Simulation summary

DFT-r2SCAN gives neutral Cl on the Te site in a sheet of RhTeCl (supercell of 36 atoms) (remark: doubtful) a CBM depth below vacuum of 4.55 eV.
PBEsol+DMFT gives substitutional Os on the Fe site in SrRuFeO₆ [P312] (1 out of 6) a largest local d moment surviving at long times in the paramagnet of 2.912 μ_B and a largest instantaneous d-shell magnetic moment of 3.153 μ_B.
HSE12s predicts that RhPtCuAl [F-43m] has an average DOS within approximately ±0.4 eV of the Fermi level of 0.232 states/eV per atom.
In experiments on CeTi2O6 (C2/c), the volume is 12.28 Å³/atom (diffraction). DFT-HSE06 predicts that CeTi2O6 [P-31m] has a volume per atom of 11.9 Å^3/atom.
PET-MAD-S 1.6 (machine-learned potential) predicts that a (010)-oriented surface of Pd₃As₂ [Ibam] (t_film = 5.1 Å) has a specific surface energy of 0.65 J/m^2.
DFT-r2SCAN predicts that HfPd₅In₄ [P4/mmm] has an a of 3.329 angstrom, a length of lattice vector c of 15.99 angstrom, a crystallographic density Dx of 10.97 g/cm³, a mean nearest-neighbour distance of 2.823 angstrom and a minimum distance between any two atoms of 2.784 angstrom.
DFT-r2SCAN gives Np₂Pd₂In [P4/mbm] (remark: not the ground state) a maximum atom-resolved spin moment of 3.769 μ_B.
DFT-PBEsol predicts that Cu₄In [C2/c] has an average DOS within approximately ±0.4 eV of the Fermi level of 0.296 states/eV per atom.
DFT-HSE06 predicts that a neutral Ag vacancy in La₃Pt₇Ag₂ [C2/m] (supercell of 36 atoms) has an average DOS within approximately ±0.4 eV of the Fermi level of 0.411 states/eV per atom.
r2SCAN+D3(BJ) gives LiIn₂BiS₂ [I-4m2] a volume per atom of 26.7 Å^3/atom.
LDA (VWN) gives a 2D sheet of SrTl₂O₂ [R-3m] (thickness of 3 layers) a theoretical smallest valence-to-conduction band gap at the same k-point of 1.897 eV.
DFT-HSE06 predicts that a (100)-oriented surface of Ba₂SnBi₂ [Cmc2₁] (t_film = 4.7 Å) has a mean nearest-neighbour distance of 3.201 angstrom, a vertical distance between the film's topmost and bottommost nuclei of 4.451 angstrom and a minimum distance between any two atoms of 3.045 angstrom.
DFT (LDA) predicts that substitutional S on the P site (site 1 of 2) in In₆P₂As₃Sb [P1] (1 out of 4) (remark: doubtful) has an energy of substitution of -0.40 eV.
SOGGA gives Zr₄Ir₃PtGa₂Al₂ [Imm2] a theoretical VBM–CBM gap of 0.00 eV.
N12 gives substitutional Li on the Ag site in NbAgIn₂ [P4/mmm] (1 out of 8) an average DOS within approximately ±0.4 eV of the Fermi level of 0.408 states/eV per atom.
DFT (LDA) predicts that a (10-10)-oriented surface of GaAl₂C [P6₃/mmc] (t_film = 7.9 Å) (remark: doubtful: it includes the strain energy of another functional's geometry) has a specific surface energy of 1.58 J/m^2.